With PBEsol, we obtain for LaGaF6 (Fm-3m) (remark: without LO-TO splitting) an ω_max(Γ) of 615 cm⁻¹.

Experiment gives NiMoO4 (P2/c) a highest zone-centre phonon of 852 cm⁻¹ (polycrystal, 295 K, Raman spectroscopy). With HSE06, we obtain for wolframite-type NiMoO4 (P2/c) (remark: not the ground state; without LO-TO splitting) an ω_max(Γ) of 898 cm⁻¹.

With PET-OMAD-S+D3(BJ) (machine-learned potential), we obtain for Ba3Mg2As4 (C2/m) (at 4.5 GPa) (remark: without LO-TO splitting) an ω_max(Γ) of 303 cm⁻¹.

Calculations on SrOF (C2/m) with PBEsol (remark: without LO-TO splitting) yield an ω_max(Γ) of 884 cm⁻¹.

With rigid-ion Morse (force field), we obtain for tribarium silicate (Ba3SiO5) (P-43m) (remark: without LO-TO splitting) an ω_max(Γ) of 887 cm⁻¹.

Calculations on PbHg2TeSSe (P21) with PBEsol (remark: without LO-TO splitting) yield an ω_max(Γ) of 268 cm⁻¹.

With vdW-DF3-opt2, we obtain for Cd2Al2Se3Te2 (P-3m1) (remark: without LO-TO splitting) an ω_max(Γ) of 440 cm⁻¹.

Calculations on ordered Mg0.5Zn0.5S (I-42d) (at 3 GPa) with r2SCAN (remark: without LO-TO splitting) yield an ω_max(Γ) of 380 cm⁻¹.

Calculations on LiCa4B3N6 (Im-3m) with LDA (remark: without LO-TO splitting) yield an ω_max(Γ) of 1766 cm⁻¹.

With PBEsol, we obtain for ordered HgGe0.5Si0.5As2 (I-4) (remark: without LO-TO splitting) an ω_max(Γ) of 361 cm⁻¹.

Calculations on CdI2-type hafnium diselenide (-1.6% uniaxial deformation along [1-100]) with LDA (remark: without LO-TO splitting) yield an ω_max(Γ) of 223 cm⁻¹.

Calculations on LaPd4Pt (Cmmm) with PBEsol (remark: without LO-TO splitting) yield an ω_max(Γ) of 266 cm⁻¹.

Calculations on KAlS2 (P-4m2) with PET-OMAD-S (machine-learned potential) (remark: without LO-TO splitting) yield an ω_max(Γ) of 475 cm⁻¹.

With r2SCAN, we obtain for Sn6STe5 (P-3m1) (-4.5% biaxial strain in the (10-10) plane) (remark: without LO-TO splitting) an ω_max(Γ) of 198 cm⁻¹.

With rVV10, we obtain for NaGaP2Se3S3 (P1) (remark: without LO-TO splitting) an ω_max(Γ) of 518 cm⁻¹.

Calculations on InCuSb (F-43m) with PET-OMat-S (machine-learned potential) (remark: without LO-TO splitting) yield an ω_max(Γ) of 115 cm⁻¹.

Calculations on ordered Sn0.0625Ge0.75Si0.1875 (P3m1) (under biaxial strain of +1.5% in the (0001) plane) with PBEsol (remark: without LO-TO splitting) yield an ω_max(Γ) of 381 cm⁻¹.

With PBEsol, we obtain for CuPd (P-6m2) (remark: without LO-TO splitting) an ω_max(Γ) of 249 cm⁻¹.

Calculations on HfTiZnGa (I-4m2) with PBEsol (remark: without LO-TO splitting) yield an ω_max(Γ) of 247 cm⁻¹.

With GFN1-xTB (tight binding), we obtain for B2NP (P-4m2) (+3% biaxial (110) strain at constant perpendicular cell length) (remark: without LO-TO splitting) an ω_max(Γ) of 887 cm⁻¹.

With PET-OMat-S (machine-learned potential), we obtain for titanium digermanide (TiGe2) (I4/mmm) (in the MoGe2 lattice) (remark: without LO-TO splitting) an ω_max(Γ) of 235 cm⁻¹.

Calculations on CdSiF6 (R-3) (under biaxial strain of +2% in the (10-10) plane) with SevenNet-0 (machine-learned potential) (remark: without LO-TO splitting) yield an ω_max(Γ) of 670 cm⁻¹.

With PBEsol, we obtain for Ag2SOH2 (Pmn21) (remark: without LO-TO splitting) an ω_max(Γ) of 3562 cm⁻¹.

Calculations on Pd7In (I4/mmm) (+2% uniaxial strain along [100]) with GFN1-xTB (tight binding) (remark: without LO-TO splitting) yield an ω_max(Γ) of 186 cm⁻¹.